Task: estimate the r2SCAN+rVV10 result for rhombohedral lead zirconate in R3m.
Answer: atomic volume 14.6 Å³ per atom
As measured, PbZrO3 (Pbam) has a volume of 14.27 Å³/atom (100 K, diffraction).

Task: estimate the PET-OMat-S (machine-learned potential) result for Al4NP2As in P-4m2.
Answer: atomic volume 18.2 Å³ per atom

Task: estimate the HSE06+D3(BJ) result for HfSnSe2Te2 in P-3m1 (-3.6% uniaxial strain along [0001]).
Answer: atomic volume 25.7 Å³ per atom

Q: What does TM give for Ge2Si in Imm2 (-3% uniaxial strain along [001]) (remark: doubtful: the cell isn't fully relaxed)?
A: The atomic volume is 21.2 Å³ per atom.

Task: estimate the BLYP result for Ca2HgP2 in I4/mmm.
Answer: atomic volume 28.9 Å³ per atom

Q: What does BEEF-vdW give for Rh2ZnGe in P4/mmm?
A: The atomic volume is 14.2 Å³ per atom.

Task: estimate the PET-OMat-S (machine-learned potential) result for Si3GeSn2 in I-4m2 (+2% biaxial strain in the (001) plane).
Answer: atomic volume 26.5 Å³ per atom

Task: estimate the HSE06 result for In4GaP2Sb3 in R3m (+0.8% biaxial strain in the (0001) plane).
Answer: atomic volume 30.3 Å³ per atom